DFT results

InGa5Te6, sheet, +1.2% biaxial strain in its plane by DFT (PBEsol) => average electron effective mass 0.29 m₀
MgZnAsI (P3m1) by DFT (PBEsol) => average electron effective mass 0.16 m₀
alpha-gallium oxide, +2.4% uniaxial strain along [11-20], other dimensions held by vdW-DF-cx => average electron effective mass 0.21 m₀ [lab value: Ga2O3 (alpha (corundum, rhombohedral), R-3c): electron mass 0.297 m_e (film, in the basal plane, infrared ellipsometry)]
HfSiO₄ (hafnium silicate) (Cmmm), +4.5% shear strain between [010] and [100] by DFT (PBEsol) => average electron effective mass 0.53 m₀
ZrLa₂PbO₆ (P2₁/c) by DFT (r2SCAN) => average electron effective mass 0.75 m₀
AlZnScO₄ (R3m), -0.75% biaxial strain in the (0001) plane by DFT (PBE) => average electron effective mass 0.42 m₀
ZrGeSiO6 (P2) by DFT (PBE) => average electron effective mass 0.84 m₀
AgInW₂O₈ (silver indium tungstate) (I-4) by DFT (LDA) => average electron effective mass 0.74 m₀
ordered In₀.₂Ga₀.₈P (R3m), at 1.5 GPa by SCAN (remark: doubtful) => average electron effective mass 0.21 m₀
Li2SnO2 (P-3m1) by DFT (PBE) => average electron effective mass 0.53 m₀
PbSi₃C₄ (Pmm2) by PBE+D3(BJ) => average electron effective mass 0.30 m₀
Au₆Cs₄S₅ (P31m), +3% biaxial strain in the (0001) plane by PBEsol+D3(BJ) (remark: doubtful: it relaxed to a cell whose proportions differ from the given one's by over 8%) => average electron effective mass 0.79 m₀
ZrSr₂GeO₆ (Fm-3m) by DFT (r2SCAN) => average electron effective mass 1.00 m₀
m-hafnium oxide by DFT (LDA) => average electron effective mass 1.27 m₀
GaAl2N3 (Cm), +2.4% biaxial strain in the (001) plane by DFT (PBE) => average electron effective mass 0.25 m₀
CSi₃O₈ (C2) by DFT (PBE) => average electron effective mass 0.53 m₀
ordered InGa₀.₅Al₀.₅O₃ (P-6m2) by DFT (PBE) => average electron effective mass 0.22 m₀
ordered Ba₀.₅Sr₀.₅ZrO₃ (Fm-3m) by DFT (PBEsol) => average electron effective mass 0.49 m₀
W4S3Se4Te (Cm), +0.8% uniaxial strain along [010] by rev-vdW-DF2 (remark: doubtful) => average electron effective mass 0.56 m₀
ordered Sc₀.₅Al₀.₅N (R-3m), +0.5% biaxial strain in the (10-10) plane by DFT (PBEsol) (remark: doubtful) => average electron effective mass 0.36 m₀
MgCu2O4 (I41/a), at 1.5 GPa by revPBE+D3(BJ) => average electron effective mass 2.31 m₀
YScIn2N4 (P2/m) by DFT (LDA) => average electron effective mass 0.42 m₀
AlYLa₂O₆ (P3m1) by DFT (PBE) => average electron effective mass 0.60 m₀
Ba2SrSn3O9 (P2/m), on the lattice of Ba2SrTi3O9 by DFT (r2SCAN) => average electron effective mass 0.26 m₀
ordered Mg₀.₃₇₅Cd₀.₂₅Zn₀.₃₇₅S (Cmm2) by DFT (r2SCAN) => average electron effective mass 0.22 m₀
PbZrO₃ (lead zirconate) (Amm2), +0.8% biaxial strain in the (010) plane by DFT (PBEsol) => average electron effective mass 0.35 m₀
ordered Ba₀.₅Ca₀.₅FCl (R-3m), at 2 GPa by DFT (PBE) => average electron effective mass 0.97 m₀
rock-salt NaCl (Fm-3m) by GLLB-SC => average electron effective mass 0.46 m₀
CdZnC2S6 (R-3) by DFT (PBE) => average electron effective mass 0.52 m₀
Mo2SSe3 (Imm2), +2% biaxial strain in the (010) plane by GFN1-xTB (tight binding) (remark: doubtful: it relaxed to a cell whose proportions differ from the given one's by over 8%) => average electron effective mass 0.86 m₀
InSc₂N₃ (P-3m1) by DFT (PBEsol) => average electron effective mass 0.49 m₀
HgGeSe₂ (Pmn2₁) by DFT (PBE) (remark: doubtful: it relaxed to a cell whose proportions differ from the given one's by over 8%) => average electron effective mass 0.34 m₀